CrFe2Al in F-43m was studied in DFT-r2SCAN, where its volume equals 13 Å³ per atom. FeTeCl7 in P1 (at 8 GPa) was studied in PET-OMat-S+D3(BJ) (machine-learned potential), where its volume equals 21 Å³ per atom. Measurements on FeTeCl7 (P1) at ambient pressure find a volume of 29.35 Å³/atom (diffraction). Within DFT-r2SCAN, Ni3Ag3Sn2 in P4mm is found to have a volume of 16 Å³ per atom. Ba2HgAs2 in Cmc21 was studied in PET-OMat-S (machine-learned potential) (remark: without LO-TO splitting), where its highest zone-center phonon frequency equals 145 cm⁻¹. Within DFT-PBEsol, Mg3Cd2HgSe6 in P3m1 (at 8 GPa) is found to have a hole mass (harmonic mean over directions) of 0.335 m_e. Within DFT-PBEsol, TaFe2B4 in Immm is found to have a density of 9.512 g/cm³, a mean distance to the nearest neighbour of 1.932 Å, a lattice constant a of 2.986 Å, a lattice constant b of 3.142 Å, a lattice constant c of 12.50 Å and a mean distance from the Fe site to its 7 nearest neighbours of 2.150 Å. Gd2Rh3Al in R-3m was studied in PBEsol+U+SOC, where its density of states within about 0.2 eV of the Fermi level equals 0.439 states/eV per atom, its largest spin moment on one atom equals 6.895 μB and its largest orbital moment on one atom, in size equals 0.009 μB. Within WC, CuBiO2 in P2_1/m (remark: doubtful: it includes the strain energy of another functional's geometry) is found to have a formation energy of -0.9 eV per atom. Hf2TiS4Se2 in Cm (biaxially strained by -0.5% in the (001) plane) was studied in HSE06+D3, where its calculated band gap equals 0.9 eV. K2Li2HfSe4 in C2/m was studied in AM05 (remark: doubtful), where its hole mass (harmonic mean over directions) equals 0.527 m_e. MgZn2-type PuOs2 was studied in DFT-PBEsol, where its density of states within about 0.4 eV of the Fermi level equals 2.175 states/eV per atom, its spin polarisation near the Fermi level equals 57.25 % and its largest spin moment on one atom equals 4.521 μB. PbSnSTe in P2_1/m was studied in WC, where its formation energy equals -0.5 eV per atom. Within B3PW91, Sr2CoZnO2S2 in P3m1 is found to have a net magnetic moment of 0.4 μB per atom. Within DFT-PBEsol, LuCo in Cmcm is found to have a formation energy of -0.2 eV per atom. C3H3BrN2O3 in P2_1/m (ε_biax = +1% in the (001) plane, all other strains zero) was studied in HISS, where its calculated smallest direct gap equals 4.728 eV. Sc3GeN in Pm-3m (P = 6 GPa) was studied in DFT-r2SCAN, where its volume equals 16 Å³ per atom. Within MS-PBEl, Zr5VC6 in C2/m is found to have a density of states within about 0.4 eV of the Fermi level of 0.262 states/eV per atom. Heusler MnFe2Si (biaxially strained by -1% in the (001) plane) was studied in DFT-PBEsol, where its volume equals 10 Å³ per atom. When unstrained MnFe2Si (Fm-3m) is measured, the volume is 10.92 Å³/atom (diffraction). BeK2F4 in I-42m was studied in DFT-HSE06, where its onset of strong absorption (10 per μm) equals 9.695 eV, its reflectance at 589 nm equals 1.889 %, its refractive index at 589 nm equals 1.319, its extinction coefficient at 589 nm equals 0.000, its refractive index at 193 nm equals 1.363 and its extinction coefficient at 193 nm equals 0.000. Ba4Sn in I4/m was studied in DFT-HSE06, where its calculated band gap equals 0.0 eV. Within DFT-HSE06, Sc2AlSi2 in Immm (remark: without LO-TO splitting) is found to have a highest zone-center phonon frequency of 431 cm⁻¹. Within DFT-r2SCAN, BaTiS4 in C2/c (biaxially strained by -2% in the (100) plane) is found to have a volume of 27 Å³ per atom. Nb4AlN3 in P6_3/mmc was studied in r2SCAN-L, where its volume equals 13 Å³ per atom. Within rVV10, Ni2HfGe2 in I4/mmm is found to have a density of states within about 0.2 eV of the Fermi level of 0.580 states/eV per atom. Within MACE-MPA-0 (machine-learned potential), Rb2LiAlH6 in Fm-3m is found to have a volume of 13 Å³ per atom. BaCu2O2 in I4_1/amd (biaxially strained by +2% in the (001) plane) was studied in CHGNet 0.3.0 (machine-learned potential), where its energy relative to the unstrained cell equals 3.320 meV/atom and its mean in-plane stress, positive in tension equals 1.497 GPa. Within DFT-HSE06, AgAl4 in R-3m (-1.2% uniaxial strain along [1-100]) is found to have a density of states within about 0.2 eV of the Fermi level of 0.255 states/eV per atom, an energy relative to the unstrained cell of 1.260 meV/atom and a uniaxial stress, positive in tension of -1.670 GPa. Mn5Si2Al in I4/mmm was studied in PBEsol+SOC, where its density of states within about 0.2 eV of the Fermi level equals 1.100 states/eV per atom, its largest spin moment on one atom equals 1.628 μB and its largest orbital moment on one atom, in size equals 0.021 μB. Within rigid-ion Morse (force field), NiTiO3 in R32 (ordering with R32 symmetry, 88% of pairs unlike) (remark: not the ground state) is found to have a volume of 10 Å³ per atom. In experiments on NiTiO3 (R-3), the volume is 10.11 Å³/atom (diffraction). Cd5HgS5Te in P3m1 (at 8 GPa) was studied in DFT-PBEsol, where its calculated band gap equals 0.0 eV. Within DFT-PBEsol, La2Ni3Pd4 in Fmmm is found to have a formation energy of -0.5 eV per atom. MoPt in Pmma (+1% uniaxial strain along [100], other dimensions held) was studied in PET-MAD-S 1.6 (machine-learned potential), where its energy relative to the unstrained cell equals 2.410 meV/atom and its uniaxial stress, positive in tension equals 5.061 GPa.